Computed values

ordered InSe0.5S0.5 (Cm), Cm-ordered, unlike-pair fraction 39% by PET-OMat-S (machine-learned potential) (remark: doubtful: it includes the strain energy of another functional's geometry) → energy of formation -0.52 eV/atom
GeNiRuSi (P21), -1% strain applied along the [010] axis by DFT (PBEsol) → longest distance from Si to its first shell of neighbours 2.987 Å, mean transverse strain 0.377 %
PtSe2, nanosheet, isotropic in-plane strain of -2% by DFT (PBE) (remark: without LO-TO splitting) → top optical phonon 225 cm-1
GeTiO4 (F-43m) by r2SCAN meta-GGA → calculated band gap 4.79 eV
AlGaO3 (Cm) by DFT (PBEsol) → shortest distance from Ga to its first shell of neighbours 1.819 Å, longest distance from Ga to its first shell of neighbours 2.082 Å
O8Ti3W (Cmmm) by HSEsol → largest spin moment on one atom 0.413 μB
ordered Sb2Se1.5Te1.5, nanosheet, isotropic in-plane strain of +3% by HSE06@PBE → calculated band gap 0.44 eV
anti-CdCl2-type Cs2O (R-3m), +2.4% biaxial strain in the (0001) plane by r2SCAN+D3(BJ) → static permittivity 11.2
CuO3Pb2 (Immm) by MACE-MPA-0 (machine-learned potential) → volume 15.6 Å³/atom
ordered Mg0.5Zn0.5O (R3m), (0001) biaxial strain, ε = +0.8% by rigid-ion Morse (force field) → volume 12.0 Å³/atom
ordered W0.5Mo0.5Se2 (P-6m2), (0001) biaxial strain, ε = +2.4% by PBE+D3(BJ) (remark: doubtful) → mean electronic relative permittivity 14.03, long-wavelength refractive index (mean over directions) 3.746
Ag6SbAsO8 (P23) by r2SCAN meta-GGA → lattice constant a 6.212 Å, density 6.731 g/cm³, mean distance to the nearest neighbour 2.009 Å
B11 AgTi (P4/nmm) by DFT (PBEsol) → lowest optical phonon at the zone centre (negative if imaginary) 97.67 cm⁻¹
AlGaLaO6Y (R3) by SevenNet-0+D3(BJ) (machine-learned potential) → lowest optical phonon at the zone centre (negative if imaginary) 54.76 cm⁻¹
ordered Ga0.5Al0.5N (R-3m), (0001) biaxial strain, ε = +1% by DFT (PBEsol) → volume 9.0 Å³/atom
AgInMgSn (F-43m), using the MgAgHgSn cell parameters by DFT (PBEsol) → calculated band gap 0.00 eV
zinc-blende SiGe (F-43m), at 4 GPa by GFN1-xTB (tight binding) (remark: without LO-TO splitting) → top optical phonon 362 cm-1; vs measured: Si0.5Ge0.5 (diamond-type random alloy, Fd-3m): highest zone-centre phonon = 490 cm⁻¹ (film, 300 K, Raman scattering)
Ca2PbSn5 (Pmmm) by PET-MAD-S 1.6 (machine-learned potential) → energy of formation -0.36 eV/atom
AgMo3 (P2/m) by EAM (force field) (remark: without LO-TO splitting) → top optical phonon 256 cm-1
Ba2TiPbO6 (Amm2) by r2SCAN meta-GGA → lattice constant a 8.159 Å, lattice constant b 5.951 Å, lattice constant c 6.013 Å, density 7.119 g/cm³, mean distance to the nearest neighbour 2.131 Å, shortest distance from Ba to its first shell of neighbours 2.822 Å
L12 Pt3Ti (Pm-3m) by DFT (PBE) (remark: doubtful) → density of states within about 0.2 eV of the Fermi level 0.366 states/eV per atom
Ag by GFN1-xTB (tight binding) → volume 18.9 Å³/atom; vs measured: volume = 17.06 Å³/atom (diffraction)
AuInSn3 (Cc), (100) biaxial strain, ε = +0.5% by PET-MAD-S 1.6 (machine-learned potential) → volume 25.3 Å³/atom
double perovskite Ba2CaIrO6 by DFT (PBE) → density of states within about 0.2 eV of the Fermi level 0.222 states/eV per atom, spin polarisation near the Fermi level 27.10 %, largest spin moment on one atom 1.455 μB